Calculated properties

Calculations on Ag3Au5Al6 [Amm2] (at 10 GPa) with PBEsol yield a calculated band gap of 0.00 eV.
Calculations on Pb3Ge12Si [No. 160] with PET-MAD-S 1.6 (machine-learned potential) yield a lowest optical phonon at the zone centre (negative if imaginary) of 21.03 cm⁻¹.
Calculations on MgCoPd2B [P4/mmm] with BEEF-vdW yield a volume of 13.6 Å³ per atom.
With TM, we obtain for Pb2Ru2Sr [No. 139] (on the lattice of SrRu2Ge2) a density of states within about 0.2 eV of the Fermi level of 0.540 states/eV per atom.
Calculations on AlAuSr2 [No. 38] with PBEsol (remark: without LO-TO splitting) yield a top optical phonon of 271 cm⁻¹.
With r2SCAN+D3(BJ), we obtain for C6H8P2 [P21/c] (remark: doubtful: the cell isn't fully relaxed) a volume of 10.2 Å³ per atom.
With LDA, we obtain for Co7Al [Fm-3m] (-0.8% biaxial strain in the (001) plane) a calculated band gap of 0.00 eV.
Calculations on MgCaSr2Cl8 [No. 65] with MN12-SX yield a calculated band gap of 5.81 eV.
With HSE06, we obtain for PbZn2Se4 [No. 82] (on the lattice of Zn2SnSe4) a calculated band gap of 0.87 eV.
Calculations on C6H8Cl2N2Ni [No. 13] (at 3 GPa) with rVV10 yield a volume of 9.7 Å³ per atom.
With r2SCAN, we obtain for CaRb2Br2I2 [No. 139] (on the lattice of Rb2CaCl2I2) a mean distance to the nearest neighbour of 3.081 Å and a mean distance from the Br site to its 2 nearest neighbours of 2.692 Å.
With PET-OMat-S (machine-learned potential), we obtain for Ni6Pd2Pt [No. 12] (remark: without LO-TO splitting) a top optical phonon of 250 cm⁻¹.
Calculations on B2 PdCu [Pm-3m] with r2SCAN yield a mean Fermi velocity of 3.302 10⁵ m/s.
Calculations on Ti4InAs3 [P63/mmc] with AM05 yield a density of states within about 0.4 eV of the Fermi level of 0.657 states/eV per atom.
Calculations on C30H16N9 [No. 2] (at 1 GPa) with r2SCAN yield a largest spin moment on one atom of 0.093 μB.
With PBEsol, we obtain for In2Zn5S8 [No. 119] (+1.6% uniaxial strain along [110]) a calculated smallest direct gap of 1.491 eV. Measurements on unstrained In2Zn5S8 (P3m1) find a band gap of 2.88 eV (powder, diffuse reflectance).
Calculations on VCrRbCl6 [No. 163] with MACE-MPA-0 (machine-learned potential) yield a volume of 29.4 Å³ per atom.
With PET-OMAD-S+D3(BJ) (machine-learned potential), we obtain for Bi4SeSTe4 [No. 6] a shear modulus (Hill average) of 22.66 GPa, a Young's modulus (Hill average) of 57.81 GPa and a Poisson's ratio (Hill average) of 0.276.
Calculations on Zr2FeSi2 [C2/m] with HSE06 yield a calculated band gap of 0.00 eV.
With HISS, we obtain for Mn2Au4Cu3 [C2/m] a calculated band gap of 0.00 eV.
With HSE06, we obtain for SnNiRu2Si2 [No. 123] (on the lattice of Ru2NiGeSi2) a density of states within about 0.2 eV of the Fermi level of 0.257 states/eV per atom, a Poisson's ratio (Hill average) of 0.376, a longitudinal speed of sound in a polycrystal of 6.638 km/s, a transverse speed of sound in a polycrystal of 2.960 km/s and an elastic Debye temperature of 431.8 K.
With HISS, we obtain for C14H12N2S4 [No. 2] (at 2 GPa) a calculated smallest direct gap of 1.990 eV.
With LDA, we obtain for Al2Fe3Mn [No. 65] (at 8 GPa) a net moment of 0.23 μB per atom.
With HSE06, we obtain for stannite CdCu2SiTe4 (+2.4% biaxial strain in the (110) plane) (remark: doubtful) a mean electron mass of 0.21 electron masses.